Simulation summary

- Mn3TeO6 [R-3, #148], (0001)-plane biaxial strain: -2%: GGA-PBE (remark: not the ground state) average volume per atom 12.3 A^3/atom [measured: unstrained Mn3TeO6 (R-3): volume 12.11 Å³/atom (293 K, diffraction)]
- VPt3 [Pm-3m], -1.5% biaxial strain in the (111) plane, other dimensions held: PET-OMat-S (machine-learned potential) strain energy 12.41 meV per atom, half-trace of the in-plane stress tensor (compression negative) -9.461 GPa